Calculated properties

r2SCAN+rVV10 gives Li1 O2 Rh1 (P-3m1, trigonal) a cell volume per atom of 10 Å^3/atom.
Our DFT code (PBEsol) gives Si: silicon with 2 C and 1 H added, and 2 Si removed, in charge state +1, structure e3cf6d an energy change from the start of -0.07 eV.
r2SCAN gives Mg1 O6 Sr3 Zr1 (R-3c, rhombohedral) a formation energy from the elements of -3.2 eV per atom.
vdW-DF3-opt2 gives Ca2CdBr6 (P-31m) a calculated density of 4.04 g cm⁻³.
r2SCAN predicts that LuTaO4 (I41/a) has a computed E_gap of 4.9 eV.
VASP (PBE+U) predicts that the W(100)/CaO/MnO/MgO stack strained 1% in compression has a work function W of 2.37 eV, an ordering energy of 33.9 meV, a thin-film stress of -5.20 N/m and a work per unit area to separate the interface into two free surfaces of 1.86 J m-2.
r2SCAN predicts that tetragonal SiS2 (I-42d) has a magnetization M of 0.0 μB/atom.
Experiment gives AgSbTe2 (alloy, Fm-3m) a band gap of 0.38 eV (infrared diffuse reflectance edge). r2SCAN+rVV10 gives AgSbTe2 (P4/mmm) a computed E_gap of 0.0 eV.
r2SCAN+rVV10 gives Ni1 Th1 (Pnma, orthorhombic) a calculated density of 11.46 g cm⁻³, a formation energy ΔEcp relative to the most competing phases of 5 meV/atom, a cohesive energy of 6.05 eV per atom and a D(EF) of 0.77 per eV per atom.
r2SCAN+rVV10 gives AgNbTe2 (P63mc) a magnetization M of 0.0 μB/atom.
r2SCAN+rVV10 gives TmCuTe2 (P3m1) a formation energy from the elements of -1.0 eV per atom.
r2SCAN predicts that Ge1 Pr1 Rh1 (P4/nmm, tetragonal) has a calculated density of 8.25 g cm⁻³, a formation energy ΔEcp relative to the most competing phases of 26 meV/atom and a D(EF) of 0.52 per eV per atom.
r2SCAN gives F6 La1 Pb1 Tl1 (P-6, hexagonal) a computed E_gap of 4.4 eV.
PBEsol predicts that HfNi2Si2 (I4/mmm) has a magnetization M of 0.0 μB/atom.
VASP (PBEsol with hybrid band edges) predicts that Li-doped CuBr (10^16 cm⁻³) grown at 100 °C with an anion share of 1 (remark: a lower limit) has a log10 of the solubility limit in cm⁻³ of 21.50.
r2SCAN+rVV10 gives Br2 Ge1 Y2 (R-3m, rhombohedral) a cell volume per atom of 29 Å^3/atom.